Calculated properties

crystal & space group & system & method & remark & result & measured \\
\hline
Sr(N3)2 & Fddd & - & HSE06+D3 & - & volume 15 A^3/atom & - \\
hexagonal trisodium antimonide & - & - & r2SCAN0 & - & calculated E$_{gap}$ 1.9 eV & band gap = 1.1 eV (hexagonal, Na3As type, n-type) \\
Ce$_7$Ni$_3$ & P6$_3$mc & - & r2SCAN+D4 & in its own antiferromagnetic order & net spin moment 0.0 μB per atom & - \\
aluminium antimonide (AlSb) & - & - & optB88-vdW & - & longitudinal velocity of sound 4.65 km/s; speed of sound (shear) 2.68 km/s; Debye temperature T$_D$ 283 K & longitudinal speed of sound = 4.85 km/s (298 K), transverse speed of sound = 2.84 km/s, Debye temperature = 292 K (zincblende, 300 K) \\
orthorhombic zinc monoarsenide & - & structure relaxed at the r²SCAN level & LC-ωPBE & - & calculated E$_{gap}$ 4.9 eV & band gap = 0.9 eV (diffuse reflectance) \\
rhombohedral sulphur & R$\bar{3}$ & - & B3LYP & it relaxed far from the starting structure & volume 111 A^3/atom & volume = 24.10 Å³/atom (diffraction) \\
terbium manganite (TbMnO$_3$) & Pnma & - & PBE+D3 & - & length of lattice vector a 5.876 Å; lattice parameter b 7.351 Å; unit cell dimension c 5.256 Å & a = 5.293, b = 5.838, c = 7.403 Å (orthorhombic distorted perovskite, 300 K, Pbnm setting, diffraction, on the paper's own axes) \\
BaSrTi2O6 & Fm-3m & - & vdW-DF3-opt2 & - & calculated E$_g$^dir 1.82 eV & BaSrTi2O6 (alloy, Pm-3m): smallest direct gap = 3.96 eV (film, optical transmittance) \\
alpha-trizinc diphosphide & P4$_2$/nmc & - & PBE0 & - & heat of formation -0.3 eV per atom & formation enthalpy = -38 kcal/mol (298 K) \\
dipotassium magnesium dicarbonate (K$_2$Mg(CO$_3$)$_2$) & R$\bar{3}$m & - & r2SCANh & - & calculated E$_{gap}$ 6.0 eV & - \\
B20 cobalt monosilicide & P2$_1$3 & - & BEEF-vdW & - & B$_0$ 216 GPa & bulk modulus = 207 GPa \\
Ti3AlC2 & P63/mmc & - & r2SCAN+rVV10 & - & volume 13 A^3/atom & - \\